DFT results

compound, space group, case, observed, theory, remark, result
Mo3WRh8, Cm, -, -, PBEsol, -, K0 306 GPa
Mn2GeI6, P-31m, -, -, rVV10, not the ground state, K0 21 GPa
MgCd2S2Se, Imm2, "Sb_Se, 1-in-5 replacement", -, PBEsol, -, net spin magnetisation per cell 1 μB; max. atomic spin moment ms 0.272 μB
NpSb, Fm-3m, -, "ordered moment 2.5 μB (for Np, by neutron diffraction, on a polycrystal)", PBEsol, -, average DOS within approximately ±0.4 eV of the Fermi level 3.515 states/eV per atom; spin polarization near the Fermi level 94.87 %; max. atomic spin moment ms 3.617 μB
Au7GaSn2Sb2, I4/mmm, "Ga_Sn^{×}, supercell size: 24 atoms", -, SOGGA, -, average DOS within approximately ±0.4 eV of the Fermi level 0.451 states/eV per atom
Co2ZrSi2, I4/mmm, "Mo substituting for Co, 1 in 10", -, SOGGA, -, average DOS within approximately ±0.4 eV of the Fermi level 0.653 states/eV per atom
Cu3O2F2, P21/c, "(010) surface, 6.0 Å film", -, PET-OMat-S (machine-learned potential), -, surface formation energy 0.65 J/m^2
GaAl6N3P4, R3m, "neutral P-on-N antisite (next to 3 Al and 1 Ga), 42-atom cell", -, HSEsol, -, calculated maximum bandgap in the neighbourhood of the Fermi energy 0.354 eV; calculated ε(lowest unoccupied) − ε(highest occupied) 0.354 eV
Ca2NbPt3Ge4, C222, "Si_Ge (site 3 of 3), 1-in-12 replacement", -, r2SCAN, -, substitutional energy -0.24 eV
CrCoNi2, P4/mmm, -, -, PBEsol+DMFT, -, largest paramagnetic-state d-shell local moment at long times 1.731 μB; largest instantaneous d-electron local moment 2.614 μB; effective mass enhancement 2.569
Li8Rh4Al3Ga, P-43m, -, -, r2SCAN, doubtful: two programs disagree under PBEsol, refractive index n (λ = 193 nm) 1.163
Cs2NbBr2I4, I4/mmm, "Fe_Nb, 1-in-4 replacement", -, r2SCAN, -, average DOS within approximately ±0.4 eV of the Fermi level 0.173 states/eV per atom; spin polarization near the Fermi level -87.02 %; net spin magnetisation per cell 3 μB; max. atomic spin moment ms 3.924 μB
Nb6CN2, P-31m, "(10-10) surface, 18.4 Å film", -, r2SCAN, -, surface formation energy 2.81 J/m^2
Mg2Zn2STe3, Pm, "As substituting for S, 1 in 4", -, r2SCAN, -, calculated maximum bandgap in the neighbourhood of the Fermi energy 2.125 eV; calculated ε(lowest unoccupied) − ε(highest occupied) 0.000 eV
LiFeSn2O6, C2/c, "Cd_Fe, 1-in-4 replacement", -, PBEsol, not the ground state; doubtful: the cell isn't fully relaxed, substitutional energy 0.87 eV
Ba2LuBiO6, C2/m, "Si_Bi, 1-in-4 replacement", -, PBEsol, -, net spin magnetisation per cell 1 μB; max. atomic spin moment ms 0.172 μB